First-principles data

Q: What does DFT (PBEsol) give for a (010)-oriented surface of ordered TiSi₀.₅Ge₀.₅ (Cmmm) (4.3 Å thin film)?
A: The calculated band gap is 0.0 eV.

Experiment gives bulk BiSbSe2Te (phase not stated) a band gap of 0.3 eV (single crystal, approximate, bulk gap of topological insulator).
Q: What does LDA (VWN) give for a sheet of BiSbSe2Te (R3m) (1 layer)?
A: The calculated band gap is 0.8 eV.

Task: estimate the HSE06 hybrid DFT result for scandium tantalate (I4̄m2).
Answer: calculated band gap 4.2 eV

Q: What does DFT (PBEsol) give for a (110)-oriented surface of B3 titanium carbide (8.4 Å thin film) (remark: doubtful: the gap is so narrow that the bands may be crossed or inverted)?
A: The calculated band gap is 0.1 eV.

Q: What does HSE06 hybrid DFT give for a (001) thin film of zinc tungstate (ca. 7 Å thick, outermost oxygen exchanged for sulfur)?
A: The calculated band gap is 2.8 eV.

Task: estimate the rev-vdW-DF2 result for a freestanding sheet of AgBiOCl₂ (Cmcm) (2-layer-thick film) (remark: doubtful: the cells may differ in a second way, such as a distortion that only some of them made, so their differences needn't come from the stated change).
Answer: calculated band gap 1.1 eV

Q: What does DFT (PBE) give for a (112̄0)-oriented surface of ZrNb₃C₄ (R3̄m) (8.0 Å thin film)?
A: The calculated band gap is 0.0 eV.

Experimentally, bulk SnSe2 (CdI2 type, P-3m1) has a band gap of 1.03 eV (single crystal, 77 K, indirect, forbidden transitions, phonon energy ignored, optical absorption edge).
Q: What does HSE06@PBE give for a sheet of 1T-SnSe2 (P-3m1) (1 layer)?
A: The calculated band gap is 1.4 eV.

Task: estimate the HSE06 hybrid DFT result for a freestanding sheet of BiSbTe₃ (R3m) (1 monolayer).
Answer: calculated band gap 1.2 eV

Task: estimate the DFT (PBE) result for a (100)-oriented surface of TiNbP₂ (Imm2) (6.6 Å thin film).
Answer: calculated band gap 0.0 eV

Q: What does DFT (PBE) give for Al4AsP3 (P-43m)?
A: The calculated band gap is 1.3 eV.

Task: estimate the PBE0 result for PbZrSn₂O₈ (Cmm2).
Answer: calculated band gap 3.4 eV

Task: estimate the HSE06@PBE result for a freestanding sheet of Ga₆Se₅S.
Answer: calculated band gap 2.6 eV

Task: estimate the PBE0 result for the (100) surface of NaScZn4N4 (P2/m) (11.5 Å film).
Answer: calculated band gap 2.5 eV

Task: estimate the HSE03 result for GaNbS₂Se₂ (Pm).
Answer: calculated band gap 0.4 eV

Experimentally, bulk MoP (P-6m2) has a band gap of 0 eV (a metal, no gap).
Q: What does revPBE give for the (10-10) surface of MoP (P63/mmc) (8.3 Å film)?
A: The calculated band gap is 0.0 eV.

Q: What does rSCAN give for a (112̄0) thin film of ordered Cd₀.₅Zn₀.₅ (roughly 9 angstroms thick)?
A: The calculated band gap is 0.0 eV.

Task: estimate the HSEsol result for Pb₂ZrSnO₆ (Pmm2).
Answer: calculated band gap 3.3 eV

Task: estimate the PBE0@PBE result for ordered Mg₀.₅Cd₀.₅Se (P3m1).
Answer: calculated band gap 2.8 eV

Task: estimate the DFT (PBEsol) result for a (112̄0)-oriented surface of YInTeSe (R3m) (6.3 Å thin film).
Answer: calculated band gap 1.1 eV

In experiments on bulk Si3N4 (amorphous), the band gap is 5.0 eV (stoichiometric).
Task: estimate the HSE06@PBE result for a (0001)-oriented surface of β-silicon nitride (P6₃/m) (4.4 Å thin film).
Answer: calculated band gap 2.7 eV

Task: estimate the HSE06@PBE result for a (100)-oriented surface of Al₂B₃N₅ (C2) (9.4 Å thin film).
Answer: calculated band gap 4.9 eV

Q: What does DFT (PBEsol) give for Sn₂Si₄C₅Ge (Cm)?
A: The calculated band gap is 0.0 eV.

Task: estimate the DFT (PBE) result for a (100)-oriented surface of InScO₃ (C2/m) (17.5 Å thin film).
Answer: calculated band gap 2.0 eV

Task: estimate the HSE06@PBE result for HfSn₂Se₆ (C2/m).
Answer: calculated band gap 0.7 eV

Q: What does DFT (PBEsol) give for a (001)-oriented surface of RuCo₄ (C2/m) (5.3 Å thin film)?
A: The calculated band gap is 0.0 eV.

Experiment gives bulk InGaO3 (β-Ga2O3 type, C2/m) a band gap of 3.3 eV (approximate).
Q: What does HSE06@PBE give for a (0001)-oriented surface of InGaO₃ (R3̄) (9.4 Å thin film)?
A: The calculated band gap is 3.4 eV.

Q: What does DFT (PBEsol) give for In₅N₂P₃ (Imm2)?
A: The calculated band gap is 0.0 eV.

Task: estimate the DFT (PBEsol) result for a (100)-oriented surface of Cd₅S₂Se₂Te (I4̄m2) (8.6 Å thin film).
Answer: calculated band gap 1.1 eV

As measured, bulk RuSi (P213) has a band gap of 0.26 eV (electrical transport).
Task: estimate the DFT (PBE) result for a (001)-oriented surface of FeSi-type ruthenium monosilicide (9.3 Å thin film).
Answer: calculated band gap 0.0 eV

Q: What does MS2 give for the (110) surface of IrRh (Pmmm) (6.7 Å film)?
A: The calculated band gap is 0.0 eV.

Q: What does HSE06@PBE give for a (100)-oriented surface of ordered Ge₀.₂₅Si₀.₇₅ (Pmn2₁) (7.8 Å film with H-terminated surfaces)?
A: The calculated band gap is 1.8 eV.